[r2SCAN+U] FeVMoO7 (R-3): formation energy = -1.97 eV atom⁻¹
[r2SCAN+rVV10] orthorhombic lanthanum copper gold selenide La2CuAuSe4 (P21212, no. 18): formation energy = -1.51 eV atom⁻¹
[r²SCAN] GdNb2B6 (P63/mmc): formation energy = -0.69 eV atom⁻¹
[r2SCAN+rVV10] tetragonal K2RuCl6 (potassium hexachlororuthenate(IV)) (I4/mmm, no. 139): formation energy = -1.54 eV atom⁻¹
[r²SCAN] orthorhombic RbXeF5 (Cmc21, no. 36): formation energy = -1.38 eV atom⁻¹
[r2SCAN+rVV10] tetragonal potassium barium arsenide KBaAs (P4/nmm, no. 129): formation energy = -0.96 eV atom⁻¹
[r²SCAN] monoclinic Sr-Pd-Zn compound Sr3Pd5Zn4 (C2/m, no. 12): formation energy = -0.59 eV atom⁻¹
[r²SCAN] orthorhombic BaSi (barium monosilicide) (Cmcm, no. 63): formation energy = -0.53 eV atom⁻¹ [experimental value: formation enthalpy -100.2 kJ/mol (powder, Knudsen effusion vapour pressures)]
[r²SCAN] orthorhombic TiAsSe (Immm, no. 71): formation energy = -0.98 eV atom⁻¹
[r2SCAN+rVV10] TeO3 (R-3c): formation energy = -1.04 eV atom⁻¹ [experimental value: formation enthalpy -348 kJ/mol (298 K)]
[r²SCAN] rhombohedral rubidium samarium oxide RbSmO2 (R-3m, no. 166): formation energy = -2.86 eV atom⁻¹
[HSE06] KNaPtH4 (Pmmm): formation energy = -0.44 eV atom⁻¹